{"compound": "Nd2ScSi2", "space_group": "P4/mbm", "method": "r2SCAN meta-GGA", "states at the Fermi level per eV per atom of its element (Nd 5d)": 0.68, "states at the Fermi level per eV per atom of its element (Sc 3d)": 1.05, "states at the Fermi level per eV per atom of its element (Si 3p)": 0.17}
{"compound": "ZrTiPt6", "space_group": "P63/mmc", "method": "r2SCAN meta-GGA", "states at Fermi level with spin-orbit coupling [per eV per atom]": 0.12, "cohesive energy with spin-orbit coupling [eV/atom]": 6.11}
{"compound": "Hf2GaGe3", "space_group": "Amm2", "method": "r2SCAN meta-GGA", "plasma frequency [eV]": 4.21, "rms Fermi velocity [×10⁵ m/s]": 7.21, "resistivity times mean free path [×10⁻¹⁶ Ω m²]": 21.2, "lowest plasma frequency [eV]": 3.21, "highest plasma frequency [eV]": 5.40, "resistivity times mean free path along best axis [×10⁻¹⁶ Ω m²]": 13.9}
{"compound": "Dy3Se4", "space_group": "I-43d", "method": "r2SCAN meta-GGA", "field gradient Vzz (Se) [×10²¹ V/m²]": 3.31, "field gradient's asymmetry (Se)": 0.00}
{"compound": "ZrIrGa", "space_group": "Pnma", "method": "r2SCAN meta-GGA", "colour CIELAB (L*)": 76, "colour CIELAB (a*)": 1, "colour CIELAB (b*)": -2, "colour CIELAB (C*)": 2}
{"compound": "V5Fe4Co", "space_group": "P4/mmm", "method": "r2SCAN meta-GGA", "resistivity times mean free path along worst axis [×10⁻¹⁶ Ω m²]": 18.7, "spin polarisation of current [%]": 44}
{"compound": "YInV2O8", "space_group": "I-4m2", "method": "r²SCAN + spin-orbit coupling", "valence spin splitting [meV]": 0.00, "conduction spin splitting [meV]": 0.00}
{"compound": "Sr2HoCu2GaO7", "space_group": "Ima2", "method": "r2SCAN meta-GGA", "elastic constant (C44) [GPa]": 71.4, "elastic constant (C55) [GPa]": 50.3, "elastic constant (C66) [GPa]": 53.2}
{"compound": "BiInCl4", "space_group": "C2/c", "method": "r²SCAN+rVV10", "nearest neighbours (Bi–Cl) [Å]": 2.61, "nearest neighbours (In–Cl) [Å]": 3.01}
{"compound": "NiAuZn6", "space_group": "P4/mmm", "method": "r2SCAN meta-GGA", "width of hyperbolic range [eV]": 0.00, "mean interband ε2 from 800 to 2500 nm": 19}
{"compound": "blossite (Cu2V2O7)", "method": "HSE06 hybrid DFT", "calculated band gap [eV]": 3.5, "observed": "band gap = 2.13 eV (powder, diffuse reflectance)"}
{"compound": "Sr2Cu2Al3", "space_group": "C2/m", "method": "r2SCAN meta-GGA", "plasma frequency [eV]": 4.23, "rms Fermi velocity [×10⁵ m/s]": 6.29, "resistivity times mean free path [×10⁻¹⁶ Ω m²]": 19.1, "lowest plasma frequency [eV]": 3.48, "highest plasma frequency [eV]": 4.80, "resistivity times mean free path along best axis [×10⁻¹⁶ Ω m²]": 15.5}
{"compound": "Cu2WO4", "space_group": "P-1", "method": "r2SCAN meta-GGA", "gap slope with pressure [meV/GPa]": -19.6, "calculated gap slope with log volume [eV]": 0.88, "calculated least direct gap slope with log volume [eV]": 0.80, "hydrostatic bulk modulus [GPa]": 45.0}
{"compound": "PtCu2Zn8", "space_group": "Imm2", "method": "r2SCAN meta-GGA", "states at the Fermi level per eV per atom of its element (Pt 5d)": 0.17, "states at the Fermi level per eV per atom of its element (Cu 3d)": 0.068, "states at the Fermi level per eV per atom of its element (Zn 3d)": 0.006}
{"compound": "LaMg2Bi2", "space_group": "Cmcm", "method": "r²SCAN+rVV10", "reflectance (450 nm) [%]": 52, "reflectance (550 nm) [%]": 55, "reflectance (633 nm) [%]": 53, "reflectance (650 nm) [%]": 52}
{"compound": "Ag2MoO2F4", "space_group": "C2/m", "method": "r²SCAN+rVV10 shifted to the HSE06 gap", "refractive index at 589 nm (at 38° from a)": 1.92, "refractive index at 589 nm (along b)": 2.07, "refractive index at 589 nm (at 49° from c)": 2.68}
{"compound": "Sn4SbSe7", "space_group": "Cm", "method": "r²SCAN+rVV10", "electrons per atom (filled shells, Se 4p)": 4.5, "band centre from the Fermi level (filled shells, Se 4p) [eV]": -3.14}
{"compound": "C6H2K2N2O4", "space_group": "Pnma", "method": "r²SCAN+rVV10", "formation energy [eV per atom]": -0.8}
{"compound": "NiV2S6", "space_group": "C2/m", "method": "r²SCAN+rVV10", "shear modulus [GPa]": 27.5, "Young's modulus [GPa]": 69.2, "Poisson ratio": 0.26, "density [g/cm³]": 3.81, "hydrostatic bulk modulus [GPa]": 36.8, "universal anisotropy index": 3.8}
{"compound": "C22H27Cl2NSn", "space_group": "C2", "method": "r²SCAN+rVV10", "electron density of states mass [m_e]": 8.8, "effective density of conduction states at 300 K [per cm³]": 6.6e+20, "distance to the next conduction band [eV]": 0.06, "hole mass [m_e]": 8.8, "hole density of states mass [m_e]": 12, "effective density of valence states at 300 K [per cm³]": 1e+21}
{"compound": "BaIrAgGa2", "space_group": "P4/mmm", "method": "r2SCAN meta-GGA", "mean interband ε2 from 800 to 2500 nm": 2.8}
{"compound": "Sc6HfZr3", "space_group": "P21/m", "method": "r2SCAN meta-GGA", "nearest neighbours (Sc–Zr) [Å]": 2.87, "nearest neighbours (Sc–Hf) [Å]": 3.03, "nearest neighbours (Sc–Sc) [Å]": 3.14}
{"compound": "K2AlF5", "space_group": "P4/mmm", "method": "r2SCAN meta-GGA", "hole mass (in the ab plane) [m_e]": 5.5}
{"compound": "C6H3Cl2OTl", "space_group": "C2", "method": "r²SCAN+rVV10", "energy above hull [meV/atom]": 351, "cohesive energy [eV/atom]": 4.91, "density [g/cm³]": 3.20, "formation energy with spin-orbit coupling [eV/atom]": -0.196}